* tetragonal LaS2 (P4/nmm, #129), on the lattice of ErS2: LDA+U computed band gap 0.00 eV
* cubic NbRh3 (Pm-3m, #221): DFT (PBEsol) bulk modulus 284 GPa
* trigonal Au2CuIn3Sn6 (P3m1, #156): DFT (PBEsol) lattice constant a 4.367 Å, lattice constant c 17.74 Å, density 8.581 g/cm³, mean distance to the nearest neighbour 2.821 Å, shortest distance from In to its first shell of neighbours 2.703 Å, longest distance from In to its first shell of neighbours 3.341 Å
* trigonal TaMoS2Se2 (P3m1, #156): r²SCAN+D3(BJ) density 6.918 g/cm³, mean distance to the nearest neighbour 2.488 Å, lattice constant a 3.312 Å, lattice constant c 25.22 Å, mean distance from the Mo site to its 6 nearest neighbours 2.459 Å
* orthorhombic CoNiGe2 (Pmc2_1, #26), on the lattice of PdNiGe2: DFT-LDA mean distance to the nearest neighbour 2.354 Å, mean distance from the Co site to its 10 nearest neighbours 2.597 Å
* tetragonal AlBP2 (P-4m2, #115): HSEsol computed band gap 1.34 eV
* monoclinic GeSSe (C2, #5), C2 order: PET-MAD-S 1.6 (machine-learned potential) bulk modulus 23 GPa
* trigonal C5Si3 (P3m1, #156): PET-OMAD-S (machine-learned potential) formation energy 0.42 eV/atom
* orthorhombic HfSiO4 (Pmma, #51): DFT (PBE) (remark: doubtful) hole mass (harmonic mean over directions) 1.517 m_e
* tetragonal MnFeCo (I4mm, #107): DFT (PBE) density of states within about 0.4 eV of the Fermi level 1.411 states/eV per atom, largest spin moment on one atom 1.816 μB
* trigonal LaCrTeO6 (P-31c, #163), +1.5% uniaxial strain along [11-20]: r2SCAN meta-GGA volume 13.4 Å³/atom
* trigonal HfNbMo2C2 (P3m1, #156): PET-OMat-S (machine-learned potential) volume 13.8 Å³/atom
* Sr2GaMnO5F (Pmmm), +4.5% shear strain between [100] and [001]: HSE06 hybrid DFT (remark: not the ground state) magnetic moment 0.30 μB/atom
* rhombohedral CdCl2 (R-3m, #166): DFT (PBE) computed band gap 3.46 eV [experiment: band gap = 6.4 eV (single crystal, near-normal-incidence reflectance)]
* rhombohedral ordered InAs0.5Sb0.5 (R3m, #160), -1% uniaxial strain along [1-100]: DFT (PBEsol) energy relative to the unstrained cell 0.467 meV/atom, uniaxial stress, positive in tension -0.512 GPa
* Mn6InZnN2 (P4/mmm): SevenNet-0 (machine-learned potential) (remark: without LO-TO splitting) highest zone-center phonon 491 cm-1